| compound | space group | case | measured | method | remark | result |
|---|---|---|---|---|---|---|
| WMoSSe3 | P3m1 | - | - | PBE+D3(BJ) | - | volume 19.2 Å³/atom |
| HfO2 | Pca21 | +2% uniaxial strain along [100] | unstrained HfO2 (phase not stated): electronic permittivity 4 (refractive index squared), refractive index 1.95 (infrared) | PBEsol | - | lowest optical phonon at the zone centre (negative if imaginary) 122.3 cm⁻¹; mean electronic relative permittivity 5.072; long-wavelength refractive index (mean over directions) 2.252 |
| SnSi2O6 | C2 | -1.5% uniaxial strain along [100] | - | PBEsol | - | longest distance from O to its first shell of neighbours 1.636 Å; mean transverse strain 0.397 % |
| K4Na4SiGe3As8 | C2 | - | - | PET-OMat-S (machine-learned potential) | - | volume 29.0 Å³/atom |
| HfTe2 | P-3m1 | +2.4% uniaxial strain along [0001], other dimensions held | - | rev-vdW-DF2 | - | lowest optical phonon at the zone centre (negative if imaginary) 87.77 cm⁻¹ |
| Ga2AlP3 | Cmc21 | Cmc21 order with 33% unlike pairs | - | r2SCAN | - | theoretical smallest direct gap 1.951 eV |
| Hf2ZrO6 | Immm | at 6 GPa | - | r2SCAN | - | lattice constant a 3.548 Å; lattice constant b 5.018 Å; lattice constant c 10.64 Å; density 9.539 g/cm³; mean distance to the nearest neighbour 2.166 Å; shortest distance from O to its first shell of neighbours 2.163 Å |
| InGaNAs | Cm | - | - | PBEsol | - | mean distance from the N site to its 4 nearest neighbours 2.078 Å |
| Ta4WN5 | P-6m2 | - | - | r2SCAN | - | lattice constant a 2.932 Å; lattice constant c 14.38 Å; density 15.17 g/cm³; mean distance to the nearest neighbour 2.215 Å; shortest distance from N to its first shell of neighbours 2.197 Å; longest distance from N to its first shell of neighbours 2.231 Å |
| GaInAsSb | C2/m | - | - | PET-OMat-S (machine-learned potential) | - | volume 23.7 Å³/atom |
| CsCl-type AuY | - | - | - | BLYP | - | density of states within about 0.2 eV of the Fermi level 0.584 states/eV per atom; mean Fermi velocity 6.232 10⁵ m/s; shear modulus (Hill average) 29.37 GPa; Young's modulus (Hill average) 78.93 GPa; elastic constant C11 118.6 GPa; elastic constant C12 67.20 GPa |
| VGe2Sb | P3m1 | - | - | r²SCAN+D3(BJ) | - | volume 22.5 Å³/atom |
| AgSbSe2 | P4/mmm | - | AgSbSe2 (halite, Fm-3m): density 6.6 g/cm³ | r2SCAN | - | lattice constant a 4.089 Å; lattice constant c 5.623 Å; density 6.843 g/cm³; mean distance to the nearest neighbour 2.812 Å; shortest distance from Ag to its first shell of neighbours 2.812 Å; longest distance from Ag to its first shell of neighbours 2.892 Å |
| KCl | F-43m | - | KCl (Fm-3m): band gap 8.7 eV | HSE06@PBE | - | theoretical smallest direct gap 6.032 eV |
| ZnSnO2 | P4mm | - | - | LDA | - | mean electron effective mass 0.47 m_e |
| CaBaHf2O6 | P4/mmm | - | - | PBE0 | - | theoretical band gap 5.88 eV |
| YCu2InO4 | C2/m | - | - | MACE-MPA-0 (machine-learned potential) | - | bulk modulus 113 GPa |
| NbSe2 | - | two-dimensional (2D) nanosheet | - | PBEsol | - | work function 5.59 eV |
| NaLiSb2F12 | R-3m | +0.8% biaxial strain in the (10-10) plane | - | PBE | - | mean electron effective mass 0.98 m_e |
| Na6Cl5I | Cmmm | - | - | PBE | doubtful: it includes the strain energy of another functional's geometry | formation energy -1.82 eV/atom |
| MgMnSe2 | I41/amd | - | - | PBE | - | formation energy -0.80 eV/atom |
| CoAgZn2 | P4/mmm | +1% biaxial strain in the (001) plane | - | PBE | - | volume 14.0 Å³/atom |
| In2NP | P3m1 | on the lattice of In2NAs | - | PW91 | - | theoretical band gap 0.00 eV |
| Cd2HgTe3 | C222 | - | - | Stillinger-Weber (force field) | - | energy relative to the I-4m2 order 0.001 meV/atom |